{"compound": "VGe2Sb", "space_group": "R3m, #160", "method": "revTPSS", "average volume per atom [A^3/atom]": 19.2}
{"compound": "GeSn5N8", "space_group": "Pm", "method": "PBEsol", "remark": "doubtful: the gap is so narrow that the bands may be crossed or inverted", "computed lowest direct band-gap energy E_dir [eV]": 0.100}
{"compound": "Sr2HfSnO6", "space_group": "Fm-3m, #225", "method": "PBEsol", "length of lattice vector a [Å]": 8.155, "crystal density [g/cm³]": 6.961, "average nearest-neighbor distance ⟨d_NN⟩ [Å]": 2.208}
{"compound": "Cu2InAlO4", "space_group": "P-3m1, #164", "method": "SevenNet-l3i5 (machine-learned potential)", "wavenumber of the lowest-lying optical phonon at the Brillouin zone centre (negative if imaginary) [cm^-1]": 54.41}
{"compound": "GaSe", "system": "sheet", "method": "r2SCAN", "ionization potential [eV]": 6.07}
{"compound": "zincblende zinc monosulfide", "system": "under uniaxial strain of +0.8% in the [001] direction", "method": "PET-OMAD-S (machine-learned potential)", "total energy per atom referenced to zero strain [meV atom⁻¹]": 0.239, "axial stress under uniaxial loading (tensile positive) [GPa]": 0.477}
{"compound": "Mg4V2O9", "space_group": "P-3c1, #165", "method": "PBE+U", "ΔH_f [eV atom⁻¹]": -2.77}
{"compound": "WMoO5", "space_group": "C2/m, #12", "system": "ordering with C2/m symmetry, 86% of pairs unlike", "method": "PBEsol", "average volume per atom [A^3/atom]": 13.1}
{"compound": "bismuth orthophosphate", "space_group": "Cmmm, #65", "method": "MACE-MPA-0 (machine-learned potential)", "average volume per atom [A^3/atom]": 12.1, "measured": "BiPO4 (P21/m): volume 13.44 Å³/atom (diffraction)"}
{"compound": "ordered In0.5Ga0.5P", "space_group": "P3m1, #156", "system": "[1-100]–[11-20] shear strain: +3.6%", "method": "GFN1-xTB (tight binding)", "total energy per atom referenced to zero strain [meV atom⁻¹]": 3.198, "shear stress [GPa]": 1.198}
{"compound": "YPb3", "space_group": "Pm-3m, #221", "method": "PBEsol", "average DOS within approximately ±0.2 eV of the Fermi level [states/eV per atom]": 0.532}
{"compound": "BiScN2", "space_group": "C2/m, #12", "method": "PET-OMat-S (machine-learned potential)", "ΔH_f [eV atom⁻¹]": -0.49}
{"compound": "GaAl2NAs2", "space_group": "P3m1, #156", "method": "PET-MAD-S 1.6 (machine-learned potential)", "ΔH_f [eV atom⁻¹]": -0.42}
{"compound": "MoRu3", "space_group": "P3m1", "method": "r2SCAN", "length of lattice vector a [Å]": 2.727, "c lattice constant [Å]": 35.00, "crystal density [g/cm³]": 11.76, "average nearest-neighbor distance ⟨d_NN⟩ [Å]": 2.667, "shortest Mo nearest-neighbour distance [Å]": 2.697, "longest Mo bond length in the first coordination shell [Å]": 2.943}
{"compound": "Be2BiCl", "space_group": "P3m1, #156", "method": "LDA", "ΔH_f [eV atom⁻¹]": 0.23}
{"compound": "W3Ru", "space_group": "P2/m, #10", "system": "[010]–[100] shear strain: +2.4%", "method": "r2SCAN", "average nearest-neighbor distance ⟨d_NN⟩ [Å]": 2.683, "shortest Ru nearest-neighbour distance [Å]": 2.705, "longest Ru bond length in the first coordination shell [Å]": 2.746}